compound, space group, case, method, volume [Å³ per atom], experiment
CsNaHgS2, I-4m2, -, PBEsol0, 27, -
SrCuP, P6₃/mmc, -, PBEsol+D3(BJ), 19, -
Cu₂TlAlSe₃S, P1, -, SevenNet-l3i5 (machine-learned potential), 23, -
NiAu₃, P4/mmm, (001) in-plane biaxial strain of -3%, DFT-PBEsol, 15, -
WNi₃, Pm3̄n, -, DFT-r2SCAN, 12, -
Ti₆MoW₃Al₂, I4mm, -, r2SCAN+SOC, 16, -
LiCuInAlTe₄, I4̄, [110] axis strained uniaxially by +2%, DFT-PBEsol, 30, -
AcGaF₆, R3̄m, under 8 GPa, DFT-PBEsol, 12, -
GaInSSe, R3m, -, SevenNet-0 (machine-learned potential), 23, -
WMoRu₂, P4/mmm, -, DFT (LDA), 14, -
In₆P₃NSb₂, P3m1, -, DFT-HSE06, 27, -
WVC2, R-3m, -, DFT-HSE06, 9, -
Hg₂PCl₂, C2/m, -, WC, 24, -
NaLi₂Nb₃O₆, Cm, -, DFT-PBEsol, 10, -
Ag₂SiSe₃, P2₁/c, -, DFT-HSE06, 25, -
SrY3Si4, Cm, -, DFT (LDA), 22, -
V₃TaN, Pm3̄m, -, SevenNet-0 (machine-learned potential), 12, -
In₂GeSb₂Te₇, P3̄m1, -, rVV10, 32, -
In₃Al₂As₃P₂, Cm, -, PET-OMAD-S (machine-learned potential), 25, -
Hf₄CN₂, I4/mmm, -, SG4, 13, -
MnMoCo₂, P4/mmm, -, DFT-PBEsol, 11, -
SrMgCuZn, R3m, -, BEEF-vdW, 25, -
Co₂NiAl₃, P4/mmm, -, BEEF-vdW, 12, -
Ca₂PdAu, Fm3̄m, -, DFT (LDA), 21, -
FeMo₅Ge₂, P4̄m2, -, DFT-PBEsol, 14, -
Sb₄Se₃, R3̄m, [11̄00] axis strained uniaxially by -2%, HSE06+D3(BJ), 26, -
SnSi₇, P4̄m2, (001) in-plane biaxial strain of -1%, GFN1-xTB (tight binding), 23, -
body-centered cubic Na, -, -, DFT-PBEsol, 36, "volume 39.49 Å³/atom (293 K, diffraction)"
Ni2AlSi, Fm-3m, -, DFT-HSE06, 11, -
Ba4SeTe3, Cmmm, -, DFT-r2SCAN, 42, -
B-Nb2O5, C2/c, -, DFT-PBEsol, 12, volume 11.91 Å³/atom (diffraction)
LaNiO₂, P4/mmm, (001) in-plane biaxial strain of -1.6%, DFT-PBEsol, 12, -